First-principles data

formula & symmetry & system & observed & theory & remark & result \\
\hline
V₃Ru & No. 225 & neutral vanadium vacancy (next to 4 Ru and 4 V), supercell size: 32 atoms & - & GGA-PBEsol & - & density of states within about 0.4 eV of the Fermi energy 0.865 states/eV per atom \\
SrPdP (11-20) & No. 194 & thickness t = 10.2 Å & - & TM & doubtful: it includes the strain energy of another functional's geometry & surface energy σ 1.2 J/m² \\
NbW₃Se₅Te₃ & No. 8 & neutral selenium vacancy (site 1 of 5), supercell size: 24 atoms & - & r²SCAN+rVV10 & - & density of states within about 0.4 eV of the Fermi energy 0.285 states/eV per atom \\
WAlO4 & P-3m1 & - & WAlO4 (C2/m): volume 9.78 Å³/atom (diffraction) & HSE06 hybrid DFT & - & mean atomic volume 16 Å3/atom \\
MoW₂Pt₆Cu₃ & No. 65 & - & - & HSE06 hybrid DFT & - & calculated VBM–CBM gap 0.0 eV \\
Ag₂FeSiS₄ & No. 7 & indium at the silicon position, 1 in every 4 substituted & - & GGA-PBEsol & - & energy of substitution 0.6 eV \\
Hf3TaRh2 & P4/mmm & (110) surface, 6.9 Å film & - & PET-MAD-S 1.6 (machine-learned potential) & - & surface energy σ 2.1 J/m² \\
AgBO₂ (110) & No. 122 & thickness t = 14.8 Å & - & GGA-PBEsol & - & valence band maximum below the vacuum level 5.8 eV \\
Sc2InN3 & Cmcm & Sn substituting for In, 25% Sn & - & GGA-PBEsol & - & calculated maximum bandgap in the neighbourhood of the Fermi energy 0.815 eV; calculated energy gap between occupied and unoccupied states 0.000 eV \\
BaPt4Pd8 & C2/m & neutral Ar interstitial, 26-atom cell & - & r2SCAN meta-GGA & - & maximum displacement of a host atom from its unrelaxed position 0.469 angstrom \\
LiNbFeSn & No. 216 & osmium at the iron position, 1 in every 8 substituted & - & r2SCAN meta-GGA & - & a-axis lattice constant 6.149 angstrom; average distance from the dopant site to its 8 nearest neighbors 2.721 angstrom; relative variation of the volume per atom 1.449 % \\
VGe₃O₈ & No. 71 & - & - & GGA-PBEsol & - & onset energy of strong light absorption (abs. coeff. 10/μm) 2.517 eV; reflectivity R(λ = 589 nm) 21.74 %; real part of the complex refractive index at 589 nm 2.746; extinction coefficient at 589 nm 0.043; real part of the complex refractive index at 193 nm 2.312; extinction coefficient at 193 nm 1.018 \\
Ga2AlAs3 & C2221 & In substituting for Ga (site 1 of 2), 1 in 8 & - & r2SCAN meta-GGA & - & a-axis lattice constant 5.711 angstrom; b 17.09 angstrom; c-axis lattice parameter 5.713 angstrom; average distance from the dopant site to its 4 nearest neighbors 2.595 angstrom; relative variation of the volume per atom 1.923 % \\
LaPt₄Ge₁₂ & No. 204 & neutral carbon interstitial, supercell size: 34 atoms & - & OFR2 & - & density of states within about 0.4 eV of the Fermi energy 0.382 states/eV per atom \\
BaTa₂O₆ (11-20) & No. 162 & thickness t = 10.7 Å & - & GAM & - & valence band maximum below the vacuum level 7.0 eV \\
Ti₂Ge & No. 194 & - & - & r2SCAN meta-GGA & - & enthalpy of formation -0.6 eV per atom \\
Ta₂VC₂Si & No. 107 & neutral silicon on the tantalum site (5-fold site), supercell size: 30 atoms & - & HSE06 hybrid DFT & - & density of states within about 0.4 eV of the Fermi energy 0.254 states/eV per atom \\
CoNi5Cu4 & P4/mmm & (110) surface, 3.5 Å film & - & HSE06 hybrid DFT & doubtful: it includes the strain energy of another functional's geometry & surface energy σ 1.3 J/m² \\
KIrS₂ & No. 166 & neutral sulfur self-interstitial, supercell size: 28 atoms & - & AM05 & - & calculated maximum bandgap in the neighbourhood of the Fermi energy 1.274 eV; calculated energy gap between occupied and unoccupied states 1.274 eV \\
CaGa4O7 & C2/c & Pd substituting for Ga (site 1 of 2), 12.5% Pd & - & r²SCAN+D3(BJ)-ATM & - & net spin magnetisation per cell 1 μB; max. atomic spin moment m_s 0.510 μB \\
V3Al2C & P4132 & Pb substituting for Al, 1 in 8 & - & DFT-LDA & doubtful: it includes the strain energy of another functional's geometry & energy of substitution 2.5 eV \\
LaScNi2Si2 & - & (11-20) film, about 8 Å thick (on the ordered crystal's own axes), with Lu for the outermost La & - & r2SCAN meta-GGA & - & work function φ 4.2 eV \\
CsLiPbSe₂ (010) & No. 12 & thickness t = 9.0 Å & - & GGA-PBEsol & - & surface energy σ 0.2 J/m² \\
Al₆N₅As & No. 146 & silicon at the arsenic position, 1 in every 4 substituted & - & HSE06 hybrid DFT & - & calculated maximum bandgap in the neighbourhood of the Fermi energy 1.708 eV; calculated energy gap between occupied and unoccupied states 1.107 eV; net spin magnetisation per cell 1 μB; max. atomic spin moment m_s 0.245 μB \\